Simulation summary

| Compound | Symmetry | Case | experiment | Functional | Result |
|---|---|---|---|---|---|
| Ba₅Bi₂OSe | P4/mmm | lattice parameters set to Ba₅Bi₂OTe values | - | HSE | theoretical smallest direct gap 1.091 eV; shear modulus (Hill average) 19.70 GPa; Young's modulus (Hill average) 48.48 GPa; elastic constant C11 60.42 GPa; elastic constant C12 16.18 GPa; elastic constant C13 16.27 GPa |
| Li2MgBr4 | Cmmm | - | - | GGA-PBEsol | theoretical smallest direct gap 4.523 eV |
| Pb₅Se₇Sn₂ | Immm | Immm chemical order, 43% hetero-pairs | - | HSE | theoretical smallest direct gap 0.311 eV |
| H₂ILi | P2₁/m | under biaxial strain of +1.5% in the (001) plane | - | revPBE0 | theoretical smallest direct gap 6.676 eV |
| rutile MnO₂ | - | - | band gap = 0.25 eV (pyrolusite), ordered moment = 2.34 μB (for Mn) | HISS | theoretical smallest direct gap 2.534 eV; largest spin moment on one atom 2.570 μB |
| cubic CaF₂ | - | +3% (110) biaxial strain, out-of-plane dimension fixed | unstrained CaF2 (Fm-3m): smallest direct gap = 12.1 eV (far-UV reflectance) | HSE | theoretical smallest direct gap 9.184 eV; hole mass (harmonic mean over directions) 2.048 m_e; mean in-plane stress, positive in tension 4.935 GPa |
| AsGa₆Sb₅ | C222 | - | - | evGW@r2SCAN | theoretical smallest direct gap 0.917 eV |
| C7Br9N | Fdd2 | - | - | r2SCAN+D3(BJ) | theoretical smallest direct gap 3.174 eV |
| Bi₂PbSe₂Te₂ | P2/m | uniaxially strained by -3% along [100] | - | HSE | theoretical smallest direct gap 0.748 eV |
| AsKLiRb | P2₁/m | - | - | HSE | theoretical smallest direct gap 1.454 eV |
| Ba3AsClBr2 | P4/mmm | - | - | revPBE0 | theoretical smallest direct gap 2.361 eV |
| Br₄GeLa₄Si | P2/m | [100], [010] shear strain component = +1.2% | - | B1WC | theoretical smallest direct gap 0.949 eV |